BeCa16La7O48Sb8 in P1, #1 by r²SCANh → theoretical E_g 1.64 eV
CdO2Sc in R-3m, #166 by r2SCAN meta-GGA → elastic shear modulus 42 GPa, modulus of elasticity in tension 112 GPa
BaAuAs in P63/mmc by r2SCAN meta-GGA → mass density 8.22 g cm⁻³, formation energy with respect to competing phases -147 meV/atom, E_coh 3.86 eV atom⁻¹, total density of states (TDOS) at E_F 0.04 per eV per atom
Ag8Cd3Ge4MnSe8Te8 in C2, #5 by r²SCAN+rVV10 → volume 28.4 Å³/atom
Ge4Lu7O20Rh in P1, #1 by r2SCAN meta-GGA → elastic shear modulus 58 GPa, modulus of elasticity in tension 146 GPa
Ti6Re2Os3Hg5 in Pmmm by r²SCAN+rVV10 → volume 17.7 Å³/atom
K2C2O4·H2O in C2/c by r2SCAN meta-GGA → formation energy -1.51 eV atom⁻¹; vs lab value: formation enthalpy = -1646 kJ/mol for K2C2H2O5 (powder, 298.15 K, solution calorimetry)
V2O5 in C2/m by DD-RSH-CAM → theoretical E_g 4.43 eV; vs lab value: V2O5 (orthorhombic layered (Pmmn)): optical gap = 2.3 eV (single crystal, 300 K, transmission EELS)
N8Rb3Si2W2 in P-4m2, #115 by r2SCAN meta-GGA → mass density 4.78 g cm⁻³, formation energy with respect to competing phases 39 meV/atom, E_coh 5.17 eV atom⁻¹, total density of states (TDOS) at E_F 0.28 per eV per atom
GdN4NaSi2 in Pca21, #29 by HSE06 hybrid DFT → formation energy -1.19 eV atom⁻¹
KSrPO4 in Pnma, (210) surface by r2SCAN meta-GGA → E_surf 0.64 J/m^2
Se4TaW in P3m1, #156 by r²SCAN+D4 → net magnetization 0.00 μ_B/atom
Ir2SSnTe2 in Pc, #7 by r²SCAN+rVV10 → volume 20.5 Å³/atom
LaIrO in Cmcm by r2SCAN meta-GGA → elastic shear modulus 38 GPa, modulus of elasticity in tension 101 GPa
Zr8ON10 in R-3m by r2SCAN meta-GGA → high-frequency dielectric constant ε_∞ (r2SCAN) 9.10
CsN4Ni12 in P4/mmm, #123 by r2SCAN meta-GGA (remark: the magnetic order is undecided) → net magnetization 0.49 μ_B/atom
Pd2SiZn (10-2) in P21, #4, slab: large by BEEF-vdW, on RPBE's structures → adsorption energy ΔE_H calculated with the BEEF-vdW functional 0.08 eV, BEEF-vdW-computed energy of adsorption for CO -0.80 eV, ΔE_H* − ΔE_CO* (BEEF-vdW) 0.88 eV
Pt2Sb3Te in Pm, #6 by r²SCAN+rVV10 → incompressibility 112 GPa
Ca2N3P in Cmce, #64 by r2SCAN meta-GGA → mass density 3.38 g cm⁻³, E_coh 4.98 eV atom⁻¹
CoFeP2 in P21/m, #11 by r2SCAN meta-GGA → elastic shear modulus 143 GPa, modulus of elasticity in tension 350 GPa
Al6Ca4O14 in R3m, #160 by HSE06 hybrid DFT → theoretical smallest valence-to-conduction band separation at the same k-point 5.22 eV, mass density 2.59 g cm⁻³, formation energy with respect to competing phases 9 meV/atom
CrMoO4 in Cmmm, #65 by r²SCAN+U → theoretical smallest valence-to-conduction band separation at the same k-point 0.27 eV
lithium tellurate (Li2TeO4) in P4122, #91, oxygen-site fluorine by the study of a defect in HSE06 (on r²SCAN's structures) → HSE06 acceptor ionisation energy of the defect, measured from the top of the valence band 3.15 eV, HSE06 ionization energy of the deepest defect level, measured from the nearer band edge 1.27 eV, dopant donor level below the CBM (HSE06) 1.27 eV
strontium nickelate (SrNiO3) in R-3m, #166 by r²SCAN+U → volume 11.6 Å³/atom
InAlN2 in Pmc21 by r2SCAN meta-GGA → volume 12.8 Å³/atom
Pt5Sc4 in P4/m, #83 by r2SCAN meta-GGA → volume 18.2 Å³/atom
B3Re2 in P-3m1, #164 by r2SCAN meta-GGA → volume 9.6 Å³/atom
Cu3LiS7Si2Zn in Cc, #9 by HSE06 hybrid DFT → formation energy -0.76 eV atom⁻¹
Al9CsMg7N16Sr3 (010) in P1, #1 by r2SCAN meta-GGA → E_surf 1.43 J/m^2
Li2MnN in P6/mmm, #191 by r2SCAN meta-GGA → incompressibility 73 GPa
AuCs2H2 in R-3m, #166 by r²SCAN+rVV10 (remark: the magnetic order is undecided) → net magnetization 0.15 μ_B/atom
Mo3Sn in P4/nmm, #129 by r2SCAN meta-GGA → mass density 9.33 g cm⁻³, E_coh 4.89 eV atom⁻¹, total density of states (TDOS) at E_F 0.708 per eV per atom